SiPBr (Ima2, orthorhombic), cell parameters taken from SiPI | PBE+D3(BJ) | calculated band gap: 1.22 eV
nickel monoxide (NiO) (P4₂/mmc, tetragonal), -1% uniaxial deformation along [100] | DFT (PBEsol) | calculated band gap: 0.00 eV; vs measured: NiO (phase not stated): band gap 3.6 eV (approximate, p-type)
KTlBr₂ (P3̄m1, trigonal), cell parameters taken from KTlI₂ | PBE0 | calculated band gap: 4.90 eV
Fe₄GeSi₃ (R3, rhombohedral), (0001)-plane biaxial strain: +1% | DFT (PBEsol) (remark: doubtful: the gap is so narrow that the bands may be crossed or inverted) | calculated band gap: 0.09 eV
GeSiN₂O (Cm, monoclinic), -1.5% equibiaxial strain in (001), other strain components zero | HSE03 | calculated band gap: 5.09 eV
PbRuO₃ (Pm3̄m, cubic), under 7.5 GPa | DFT (PBEsol) | calculated band gap: 0.00 eV
TiMoSe₄ (P6̄m2, hexagonal), ε = +2% along [0001], all other strain components zero | PBE+D3(BJ) | calculated band gap: 0.00 eV
gallium sesquitelluride (Ga₂Te₃), freestanding sheet | HSE06 hybrid DFT | calculated band gap: 0.00 eV
CuBiTe₂ (R3̄m, rhombohedral) | HSE06 hybrid DFT | calculated band gap: 0.00 eV
Na2CuCl3 (P-3m1), at 3 GPa | LDA (VWN) | calculated band gap: 1.88 eV
Ge₂SbInTe₅ (P3m1, trigonal), ordered P3m1 structure with 30% unlike-atom pairs | r2SCAN meta-GGA | calculated band gap: 0.00 eV
titanium orthosilicate (TiSiO₄) (Cmmm, orthorhombic), +3% uniaxial deformation along [001] | DFT (PBE) | calculated band gap: 1.03 eV
Ni₂GeSi (P2₁/m, monoclinic), under 8 GPa | r2SCAN meta-GGA | calculated band gap: 0.00 eV
Ag4PdCoSn2 (Pm) | DFT (PBEsol) | calculated band gap: 0.00 eV
tungsten(IV) telluride (WTe₂), freestanding sheet | HSEsol (remark: doubtful: the step to a band edge, which was taken from another method's bands, may not hold here) | calculated band gap: 1.76 eV
1T-HfS2 (P-3m1) | DFT (PBEsol) | calculated band gap: 0.79 eV; vs measured: band gap 2.0 eV (1T layered)
elemental gallium-I, +3.6% equibiaxial strain in (100), other strain components zero | DFT (PBEsol) | calculated band gap: 0.00 eV; vs measured: unstrained Ga (Cmce): band gap 0 eV (a metal, no gap)
CdMgTe2 (P3m1) | GLLB-SC | calculated band gap: 2.39 eV
ZrHfSiGe (Pmm2, orthorhombic), cell parameters taken from ZrVSiGe | DFT (PBEsol) | calculated band gap: 0.00 eV
NbAg (P6₃/mmc, hexagonal), cell parameters taken from NbCu | DFT (PBE) | calculated band gap: 0.00 eV
Ba₄PbSn₅O₁₅ (P4/mmm, tetragonal) | HSE06@PBE | calculated band gap: 2.64 eV
Mg₃Ti₂O₇ (Cmc2₁, orthorhombic), (001)-plane biaxial strain: +2.4% | PW91 | calculated band gap: 2.93 eV
lithium metaniobate (LiNbO₃) (P2₁/c, monoclinic), +3% uniaxial deformation along [010] | r2SCANh | calculated band gap: 4.62 eV; vs measured: unstrained LiNbO3 (R3c): optical gap 3.81 eV (powder, direct allowed Tauc fit, UV-Visible Tauc plot)
potassium palladium(II) chloride (K₂PdCl₄) (P4/mmm, tetragonal), (001)-plane biaxial strain: +1.5% | SCAN | calculated band gap: 1.72 eV; vs measured: unstrained K2PdCl4 (P4/mmm): optical gap 1.83 eV (single crystal, 8 K, optical absorption)